1. FeCrTe2 [Imm2], (010) slab, thickness t = 5.7 Å: LDA work function 4.85 eV
2. r-BN [R3m], neutral O interstitial, 50-atom cell: GFN1-xTB (tight binding) computed widest gap near the Fermi level 3.712 eV, computed gap between filled and empty levels 3.712 eV [experimental value: undoped BN (3-layer polytype, R3m): optical gap 5.95 eV (8 K, micro-photoluminescence)]
3. Sb6SeTe8 [P1], V_Te^0 (site 2 of 8), relative to the pure elements, supercell of 30 atoms: PBE formation energy 1.41 eV
4. CaHCl [P63/mmc], (11-20) surface, 7.7 Å film: PBE+D3(BJ) electron affinity 1.71 eV
5. ordered HfS1.5Se0.5 [Cm], sheet, 1L: r2SCAN+rVV10 (remark: doubtful: it includes the strain energy of another functional's geometry) formation energy -1.73 eV per atom
6. cubic perovskite AlYO3 [Pm-3m]: PBE volume 10.2 Å³ per atom [experimental value: AlYO3 (P63/mmc): volume 12.34 Å³/atom (diffraction)]
7. rock-salt SnAs [Fm-3m], (001) surface, 17.1 Å film: r2SCAN+D3(BJ) (remark: doubtful: it includes the strain energy of another functional's geometry) surface energy 0.67 J/m²
8. BiSbSe2Te [R3m], sheet, 2 ML: PBE0@PBE computed smallest direct gap 1.480 eV [experimental value: bulk BiSbSe2Te (tetradymite solid solution, R-3m): band gap 0.3 eV (77 K, scanning tunneling spectroscopy)]
9. GaTa2Sc2As [F222], Sc_Ga^0, relative to the pure elements, supercell of 36 atoms: r2SCAN+D3(BJ) (remark: doubtful: it includes the strain energy of another functional's geometry) formation energy 2.59 eV
10. VHfO4 [Cmmm], (010) slab, thickness t = 9.9 Å: HSEsol largest spin moment on one atom 0.833 μB
11. GeTe, sheet: HSE06 computed band gap 1.27 eV
12. Ag3PS4 [Pmn2_1], (100) slab, thickness t = 7.5 Å: MACE-MPA-0 (machine-learned potential) surface energy 0.23 J/m²